DFT results

Q: What does DFT-PBE give for ZrNb3O6 in #148?
A: The elastic shear modulus is 61 GPa and the Young's modulus of elasticity is 158 GPa.

Task: estimate the DFT (r2SCAN) result for Zr6Cd2O in Fm-3m.
Answer: largest atom-resolved magnetic moment 0.11 Bohr magnetons, magnetization 0.12 T, magnitude of the spin polarization at the Fermi level 45 % and E(lowest non-FM order) − E(FM) 4.3 meV per magnetic atom

Q: What does DFT (r2SCAN) give for CuNi2O4 in #2?
A: The V/N is 10.1 A^3/atom.

Task: estimate the DFT-PBE result for Cs2PbMgF6 in #225.
Answer: formation enthalpy -2.86 eV/atom

Task: estimate the DD-r2SCANH with spin-orbit coupling result for Li2ZnCl4 in #82.
Answer: DD-r²SCANH direct–fundamental gap difference Eg,dir − Eg 0.00 eV

Task: estimate the G0W0 from r2SCAN result for SrSi2S5 in #227 (start: r²SCAN).
Answer: minimum direct band gap Eg (G0W0 on r2SCAN) 4.59 eV and G₀W₀/r²SCAN gap difference Eg(direct) − Eg(fundamental) 0.06 eV

Q: What does hybrid DFT (HSE06) give for MnFeO4 in #74?
A: The total magnetic moment per atom is 0.00 μB per atom.

Task: estimate the DFT-PBE result for Mg2VB6 in P6/mmm.
Answer: density 3.44 g/cm3, energy relative to competing phases 20 meV atom⁻¹, E_coh per atom 5.41 eV/atom and DOS at the Fermi level 0.27 per eV per atom

Task: estimate the DFT (r2SCAN) result for Mn4TaS8 in C2/m.
Answer: formation enthalpy -0.90 eV/atom

Task: estimate the DFT (r2SCAN) result for Zr6Fe17Ir6 in #225.
Answer: formation enthalpy -0.30 eV/atom

Task: estimate the r2SCAN+U result for ZnFeTiO4 in #74.
Answer: formation enthalpy -2.32 eV/atom

Q: What does DFT (r2SCAN) give for IrF3 in #167 (spin polarization neglected)?
A: The V/N is 12.1 A^3/atom.
As measured, IrF3 (R-3c) has a volume of 12.13 Å³/atom (diffraction).